{"compound": "monoclinic Al2AsInP2", "space_group": "Cm, #8", "method": "GW (G₀W₀@PBE)", "calculated Eg^dir [eV]": 2.304}
{"compound": "trigonal Al2GaSb3", "space_group": "P3m1, #156", "method": "GW (G₀W₀@PBE)", "calculated Eg^dir [eV]": 0.830}
{"compound": "monoclinic AlGaIn2O6", "space_group": "Cm, #8", "system": "biaxially strained by -1.2% in the (100) plane", "method": "LDA", "average electron effective mass [m0]": 0.23}
{"compound": "orthorhombic Co2O5Sr3", "space_group": "Immm, #71", "method": "r2SCAN", "largest single-site spin moment (m_max) [Bohr magnetons]": 2.500}
{"compound": "trigonal MgMnTe2", "space_group": "P-3m1, #164", "method": "PET-OMat-S (machine-learned potential)", "remark": "not the ground state", "E_form [eV atom⁻¹]": -0.46}
{"compound": "orthorhombic Ca2NbO6Sc", "space_group": "Pmm2, #25", "method": "PBE", "remark": "doubtful", "direction-averaged hole mass mh (harmonic mean) [m0]": 1.639}
{"compound": "orthorhombic GeO8SiSn2", "space_group": "Pmmm, #47", "method": "mBJ", "calculated Eg [eV]": 2.89}
{"compound": "Hg5Se2Te3", "space_group": "R3m", "system": "+3% biaxial strain in the (001) plane", "method": "SevenNet-l3i5 (machine-learned potential)", "strain energy Es [meV/atom]": 12.71, "mean in-plane stress (negative in compression) [GPa]": 1.905}
{"compound": "NbP", "space_group": "P63/mmc", "method": "rev-vdW-DF2", "bulk modulus B0 [GPa]": 138, "observed": "NbP (I41md): bulk modulus = 207 GPa (synchrotron XRD in a diamond anvil cell)"}
{"compound": "perovskite CaO3Ru", "system": "uniaxially strained by +1.6% along [100], zero transverse strain", "method": "PBEsol", "electronic density of states near the Fermi level (within about 0.4 eV) [states/eV per atom]": 0.621, "near-EF spin polarization [%]": -19.61, "largest single-site spin moment (m_max) [Bohr magnetons]": 0.793, "strain energy Es [meV/atom]": 2.418, "longitudinal stress in uniaxial tension (+) or compression (−) [GPa]": 4.388}
{"compound": "orthorhombic CaS2Sn", "space_group": "Cmmm, #65", "method": "PET-OMat-S (machine-learned potential)", "remark": "doubtful: the cell's symmetry or starting geometry may have kept it from a lower structure", "volume per atom [Å³ per atom]": 24.3}
{"compound": "monoclinic InN5Sc4", "space_group": "C2/m, #12", "method": "PBE", "calculated Eg [eV]": 0.77}
{"compound": "L12 FeNi3", "space_group": "Pm-3m", "system": "+1% uniaxial strain along [001]", "method": "r2SCAN", "volume per atom [Å³ per atom]": 10.9, "observed": "unstrained FeNi3 (Pm-3m): volume = 11.14 Å³/atom (diffraction)"}
{"compound": "K2PtCl6-type Cl6Rb2Ti", "system": "keeping the K2TiCl6 lattice", "method": "GW (G₀W₀@PBE)", "calculated Eg^dir [eV]": 4.672}
{"compound": "Si2GeSn", "space_group": "P-4m2", "system": "-3% uniaxial strain along [001]", "method": "r2SCAN", "unit cell dimension a [angstrom]": 4.118, "unit cell dimension c [angstrom]": 5.627, "crystallographic density Dx [g cm⁻³]": 4.307, "mean nearest-neighbour (NN) spacing [angstrom]": 2.466, "shortest Sn nearest-neighbour distance [angstrom]": 2.555, "longest Sn–X distance (X = first-shell neighbor) [angstrom]": 2.555}
{"compound": "nickeline (NiAs)", "space_group": "P63/mmc", "system": "-1% biaxial strain in the (0001) plane", "method": "MACE-MPA-0 (machine-learned potential)", "volume per atom [Å³ per atom]": 14.4, "observed": "unstrained NiAs (P63/mmc): volume = 14.07 Å³/atom (diffraction)"}
{"compound": "monoclinic AsClCuGa", "space_group": "Cc, #9", "system": "uniaxial strain ε = +0.75% along [010]", "method": "PBE", "longest Cl–X distance (X = first-shell neighbor) [angstrom]": 2.616, "mean lateral strain ε_lat [%]": -0.252}
{"compound": "2H-MoTe2", "space_group": "P63/mmc", "system": "+1.5% uniaxial strain along [11-20]", "method": "r²SCAN+rVV10", "calculated Eg^dir [eV]": 1.034, "observed": "unstrained MoTe2 (P63/mmc): smallest direct gap = 1.06 eV (spectroscopic ellipsometry)"}
{"compound": "NbVO5", "space_group": "Cc", "method": "PET-OMat-S (machine-learned potential)", "volume per atom [Å³ per atom]": 11.8}
{"compound": "trigonal MoN2W", "space_group": "P-3m1, #164", "method": "TPSS", "volume per atom [Å³ per atom]": 10.2}
{"compound": "rhombohedral Al2S3", "space_group": "R-3c, #167", "system": "+3% equibiaxial strain in (0001), other strain components zero", "method": "PBE", "mean nearest-neighbour (NN) spacing [angstrom]": 2.451, "shortest S nearest-neighbour distance [angstrom]": 2.451, "longest S–X distance (X = first-shell neighbor) [angstrom]": 2.504}
{"compound": "δ′-NNb", "space_group": "P63/mmc, #194", "method": "PET-MAD-S 1.6 (machine-learned potential)", "remark": "without LO-TO splitting", "top zone-centre optical mode [cm^-1]": 663}
{"compound": "monoclinic CGeSi2", "space_group": "Cm, #8", "method": "rVV10", "volume per atom [Å³ per atom]": 18.3}
{"compound": "tetragonal Pb2Rh", "space_group": "I4/mcm, #140", "method": "r2SCAN", "volume per atom [Å³ per atom]": 22.2, "observed": "volume = 21.64 Å³/atom (diffraction)"}
{"compound": "1T-Se2Ti", "system": "at 2 GPa", "method": "vdW-DF-C09", "lowest zone-centre optic mode frequency (negative when imaginary) [cm^-1]": 139.0}
{"compound": "trigonal Cu2GaInO4", "space_group": "P-3m1, #164", "method": "PBEsol+U", "remark": "without LO-TO splitting", "top zone-centre optical mode [cm^-1]": 715}
{"compound": "monoclinic Cu5Ni2Pt3", "space_group": "P2/m, #10", "method": "MACE-MPA-0 (machine-learned potential)", "remark": "without LO-TO splitting", "top zone-centre optical mode [cm^-1]": 232}
{"compound": "rhombohedral AlAs2In4P3", "space_group": "R3m, #160", "system": "biaxially strained by -1.6% in the (0001) plane", "method": "PBE", "calculated Eg [eV]": 0.27}
{"compound": "Cu3Sn", "space_group": "P-6m2", "method": "PBE", "remark": "doubtful: it relaxed to a cell whose proportions differ from the given one's by over 8%", "volume per atom [Å³ per atom]": 15.8, "observed": "Cu3Sn (Cmcm): volume = 14.29 Å³/atom (293 K, diffraction)"}
{"compound": "hexagonal GeSb4Te7", "method": "HSE06", "remark": "doubtful: the step to a band edge, which was taken from another method's bands, may not hold here", "calculated Eg^dir [eV]": 0.298}
{"compound": "hexagonal MoSeTe", "space_group": "P63mc, #186", "method": "r²SCAN+rVV10", "average electron effective mass [m0]": 0.55}
{"compound": "cubic Br4LiNa3", "space_group": "P-43m, #215", "method": "PBEsol", "calculated Eg [eV]": 4.21}